Simulation summary

We ran r2SCAN on TaNb3P3N (space group Pm) and found that its formation enthalpy is -1.0 eV/atom.
We ran r2SCAN on neutral interstitial H in trigonal Ge3Si2Sn (space group P3m1) (48-atom supercell) and found that its maximum displacement of a host atom from its unrelaxed position is 0.626 Å.
We ran PBEsol on tetragonal ordered Hf0.5Zr0.5O2 (space group I4_1/a) (remark: doubtful) and found that its average distance between Zr and its 4 nearest neighbours is 2.060 Å.
When Al replacing Si (next to 2 Pd, 4 Pt and 2 Si) in monoclinic GePdPt3Si3 (space group Pm) (16.7% Al substitution) is calculated with PBE, the average DOS within approximately ±0.4 eV of the Fermi level is 0.251 states/eV per atom.
When a (110)-oriented surface of tetragonal BiNa (space group P4/mmm) (d_slab = 19.2 Å) is calculated with r2SCAN+D4 (remark: doubtful: it includes the strain energy of another functional's geometry), the surface energy is 0.3 J m-2.
When a (0001) slab of elemental lead (Pb) (approx. thickness 15 Å, Sb instead of the outermost Pb) is calculated with LDA, the average DOS within approximately ±0.2 eV of the Fermi level is 0.633 states/eV per atom.
We ran RPBE on a (100)-oriented surface of monoclinic AlGaO3 (d_slab = 11.5 Å) and found that its electron affinity is 3.2 eV.
When Al2Cu (space group Cmcm) is calculated with EAM (force field), the atomic volume is 14 Å³/atom. As measured, Al2Cu (I4/mcm) has a volume of 14.96 Å³/atom (diffraction).
We ran PBEsol on a (11-20)-oriented surface of hexagonal In2PSbSr (space group P6_3mc) (d_slab = 8.8 Å) and found that its electron affinity is 3.4 eV.
We ran PBE on the (100) surface of NiCuAl2 (space group Imm2) (6.9 Å film) (remark: doubtful) and found that its average DOS within approximately ±0.2 eV of the Fermi level is 0.387 states/eV per atom.
When neutral interstitial H in cubic Laves phase Al2Lu (space group Fd-3m) (24-atom supercell) is calculated with PBEsol, the average DOS within approximately ±0.4 eV of the Fermi level is 0.458 states/eV per atom.
When a (111)-oriented surface of fcc aluminium (d_slab = 16.2 Å) is calculated with LDA, the calculated band gap is 0.0 eV. Experiment gives bulk Al (Fm-3m) a band gap of 0 eV (a metal, no gap).